When neutral antisite cobalt on the platinum sublattice in Nb<sub>2</sub>CoPt (space group P4/mmm) (periodic cell with 32 atoms) is calculated with PBEsol, the average displacement of first-nearest-neighbor atoms away from the defect site is -0.051 Å and the maximum host-atom displacement is 0.089 Å.
When a (0001) film of CaY3 (about 11 Å thick ({0001} on the underlying hexagonal axes), with La for the outermost Ca) is calculated with r²SCAN, the work function Φ is 3.40 eV.
When a neutral indium vacancy defect (site 1 of 2) in ordered In<sub>0.75</sub>Ga<sub>0.25</sub>N (space group P-4m2) (32-atom supercell, elemental reference states) is calculated with r²SCAN, the formation energy E<sub>f</sub> is 6.11 eV.
When a neutral gold vacancy defect (next to 9 Au and 3 In) in Au<sub>2</sub>Ag<sub>2</sub>In (space group R3m) (periodic cell with 35 atoms) is calculated with TASK, the N(E) within ~0.4 eV of E<sub>F</sub> is 0.294 states/eV per atom.
When the (010) Ca<sub>3</sub>Pd<sub>2</sub>Sn<sub>3</sub> surface (space group C2/m) (6.9 Å thick film) is calculated with AM05 (remark: doubtful: it includes the strain energy of another functional's geometry), the surface energy σ is 1.17 J/m2.
We ran SG4 on the (110) YbAu<sub>2</sub> surface (space group I4/mmm) (10.3 Å thick film) (remark: doubtful) and found that its N(E) within ~0.2 eV of E<sub>F</sub> is 0.295 states/eV per atom.
We ran r²SCAN+rVV10 on the (110) TiMnIrSn surface (space group F-43m) (6.5 Å thick film) (remark: doubtful) and found that its work function Φ is 4.42 eV.
When the (110) Rh<sub>2</sub>ZnGe surface (space group Fm-3m) (8.4 Å thick film) is calculated with r²SCAN, the average nearest-neighbor distance is 2.534 Å, the slab thickness d between the centres of the outermost atoms is 6.852 Å and the minimum interatomic distance is 2.485 Å.
We ran PBEsol on La<sub>2</sub>Co<sub>3</sub>RhPt<sub>6</sub> (space group C2/m) (remark: not the ground state) and found that its polycrystalline Poisson's ratio ν (Hill average) is 0.317, its aggregate compressional wave velocity V<sub>P</sub> is 4.362 km/s, its polycrystalline shear wave velocity is 2.257 km/s and its Debye temperature derived from elastic moduli is 293.0 K.
In the lab, AgP2BiS6 (P-1) shows a band gap of 1.7 eV (powder, 295 K, diffuse reflectance). We ran HSE06 on AgP<sub>2</sub>BiS<sub>6</sub> (space group P-1) and found that its calculated max. energy gap near E<sub>F</sub> is 2.007 eV and its calculated energy separation between the highest filled and lowest empty states is 2.007 eV.
When the (100) surface of HfZrZn4 (space group Immm) (6.4 Å film) is calculated with PBEsol, the work function Φ is 4.49 eV.
When Ru<sub>2</sub>Pt<sub>2</sub>NiAl<sub>5</sub> (space group P4/mmm) is calculated with PBEsol, the incompressibility is 202 GPa.
We ran PBEsol on bismuth incorporated on the lead sublattice (site 3 of 3) in Pb<sub>3</sub>TiSn<sub>2</sub>O<sub>9</sub> (space group P3m1) (1 out of 6) and found that its energy of substitution is 1.49 eV.
When BaMgGe (space group P2<sub>1</sub>3) is calculated with PBEsol, the electron band mass is 0.25 m₀.
We ran PBEsol on the (100) surface of Ag5Sn (space group Cmmm) (8.4 Å film) and found that its surface energy σ is 0.97 J/m2.
When rhombohedral NdOF is calculated with HISS, the net magnetic moment μ is 1.00 μB/atom.
When the (001) TaRh<sub>2</sub> surface (space group Cmcm) (3.9 Å thick film) is calculated with LDA, the work function Φ is 4.75 eV.
When a (11-20)-cut slab of ScVB<sub>4</sub> (thickness ≈ 8 Å) is calculated with PBEsol, the work function Φ is 4.64 eV.
We ran r²SCAN on the (001) surface of Co5Ni2 (space group C2/m) (10.8 Å film) and found that its calculated band gap is 0.00 eV.
We ran r²SCAN+SOC on rubidium incorporated on the cesium sublattice (next to 2 Br, 3 Cl and 1 H) in Cs<sub>4</sub>HCl<sub>2</sub>Br (space group P2/m) (1 out of 16) (remark: doubtful: it includes the strain energy of another functional's geometry) and found that its energy of substitution is 0.06 eV.
We ran optPBE-vdW on gallium incorporated on the silicon sublattice (site 9 of 10) in Sn<sub>3</sub>GeSi<sub>10</sub> (space group Cm) (1 out of 50) (remark: doubtful: it includes the strain energy of another functional's geometry) and found that its energy of substitution is -0.23 eV.
When a neutral aluminum vacancy defect (site 1 of 2) in Sc<sub>4</sub>Al<sub>3</sub>N<sub>7</sub> (space group C2/m) (42-atom supercell, elemental reference states) is calculated with MS-B86bl (remark: doubtful: it includes the strain energy of another functional's geometry), the formation energy E<sub>f</sub> is 7.78 eV.
We ran B3LYP on MgV<sub>4</sub>O<sub>10</sub> (space group P-1) and found that its calculated max. energy gap near E<sub>F</sub> is 2.769 eV, its calculated energy separation between the highest filled and lowest empty states is 2.769 eV and its maximum site-projected spin moment is 0.786 Bohr magnetons.
We ran WC on a neutral nickel vacancy defect in RbNiBr<sub>3</sub> (space group P6<sub>3</sub>/mmc) (periodic cell with 30 atoms) (remark: not the ground state) and found that its calculated max. energy gap near E<sub>F</sub> is 0.398 eV and its calculated energy separation between the highest filled and lowest empty states is 0.020 eV.
When lead incorporated on the gallium sublattice (next to 1 N) in Ga<sub>7</sub>AlN<sub>5</sub>As<sub>3</sub> (space group P3m1) (1 out of 14) is calculated with SOGGA (remark: doubtful: it includes the strain energy of another functional's geometry), the energy of substitution is 3.36 eV.
When platinum incorporated on the palladium sublattice in PdCuZn<sub>2</sub> (space group P4/mmm) (1 out of 8) is calculated with BEEF-vdW, the energy of substitution is -0.11 eV.
We ran r²SCAN on the (11-20) surface of Sc3HfC2Sb2 (space group P3m1) (6.7 Å film) and found that its E<sub>vac</sub> − E<sub>CBM</sub> is 3.52 eV.
We ran PBEsol+DMFT on Fe substituting for Pb in alpha-PbO2 (space group Pbcn) (12.5% Fe) and found that its largest local d moment surviving at long times in the paramagnet is 3.238 Bohr magnetons and its maximum instantaneous local moment of a d shell is 3.456 Bohr magnetons.
When ordered Sn<sub>0.5</sub>Si<sub>2.5</sub>N<sub>4</sub> (space group F-43m) is calculated with PET-OMAD-S+D3(BJ) (machine-learned potential), the volume is 8.9 Å³ per atom.
When a neutral C interstitial in Ni2Cu13 (space group P-1) (30-atom cell) is calculated with PBEsol, the N(E) within ~0.4 eV of E<sub>F</sub> is 0.416 states/eV per atom.
When titanium incorporated on the iridium sublattice (site 1 of 2) in NbIr (space group Pmma) (1 out of 12) is calculated with AM05 (remark: doubtful: the average over energy may be far from the value at the Fermi level itself, and can even change the other way), the N(E) within ~0.4 eV of E<sub>F</sub> is 0.872 states/eV per atom.
We ran SevenNet-0 (machine-learned potential) on lead incorporated on the gallium sublattice in Y<sub>3</sub>Pd<sub>4</sub>Ga<sub>4</sub> (space group C2/m) (1 out of 12) and found that its energy of substitution is 0.83 eV.